Computed values

When a sheet of As4 Cr1 I4 Mo2 W1 is calculated with optB88-vdW, the calculated band gap is 0.0 eV.
When a (112̄0) slab of C1 Hf1 N1 Zr1 (space group R3m, rhombohedral) (9.8 Å film) is calculated with r2SCAN meta-GGA, the calculated band gap is 0.0 eV.
We ran HSE03 on ordered ScAl₀.₅Ga₀.₅O₃ (space group R3, rhombohedral) and found that its calculated band gap is 5.9 eV.
When bulk MnB (Pnma) is measured, the band gap is 0 eV (a metal, no gap). When a (001) slab of beta-MnB (6.1 Å film) is calculated with vdW-DF-C09, the calculated band gap is 0.0 eV.
When the (001) surface of AlTaO4 (space group P2/c) (7.3 Å film) is calculated with HSE06@PBE, the calculated band gap is 4.9 eV.
Experiment gives bulk Al1 Ta1 (phase not stated) a band gap of 0 eV (metallic, no gap). When a (110) slab of Al1 Ta1 (space group P4/mmm, tetragonal) (6.0 Å film) is calculated with DFT (PBEsol), the calculated band gap is 0.0 eV.
We ran DFT (PBEsol) on ordered Sn₀.₅Ge₀.₅O₂ (space group P2₁/c, monoclinic) and found that its calculated band gap is 1.0 eV.
We ran PBE0@PBE on a sheet of Mo1 S3 Se3 W2 (space group Cm, monoclinic) (2 layers) and found that its calculated band gap is 2.4 eV.
Experimentally, Si3N4 (amorphous) has a band gap of 5.0 eV (298 K). When beta-Si3N4 (space group P63/m) is calculated with HSEsol, the calculated band gap is 5.7 eV.
We ran DFT (PBEsol) on ordered AlP₀.₆Sb₀.₄ (space group Cm, monoclinic) and found that its calculated band gap is 0.6 eV.
When Ga2S3 (α, monoclinic, Cc) is measured, the optical gap is 3.44 eV. We ran DFT (PBE) on Ga2S3 (space group R-3c) and found that its calculated band gap is 0.3 eV.
When a (110) slab of Pt1 Sn1 Te4 (space group Imma, orthorhombic) (11.4 Å film) is calculated with DFT (PBEsol) (remark: doubtful: the gap is so narrow that the bands may be crossed or inverted), the calculated band gap is 0.1 eV.
When a (0001) slab of Ir2 Ru1 (space group P3̄m1, trigonal) (20.1 Å film) is calculated with DFT (PBEsol), the calculated band gap is 0.0 eV.
In experiments on bulk S1 Se5 Sn3 (alloy, P-3m1), the optical gap is 1.41 eV (300 K, piezoreflectance). When a sheet of S1 Se5 Sn3 (space group R3, rhombohedral) (2 layers) is calculated with HSE06@PBE, the calculated band gap is 1.4 eV.
When MoSSe (P3m1) is measured, the optical gap is 1.78 eV (film, 1 layer, 0 K, photoluminescence of the neutral exciton). We ran SCAN on a sheet of MoSSe (space group P3m1) (4 layers) (remark: doubtful: so small a gap may close between the k-points) and found that its calculated band gap is 0.1 eV.
Experiment gives bulk Co2 Si1 (Pnma) a band gap of 0 eV (metallic, no gap). When a (010) slab of Co2 Si1 (space group Pnma, orthorhombic) (5.6 Å film) is calculated with DFT (PBE), the calculated band gap is 0.0 eV.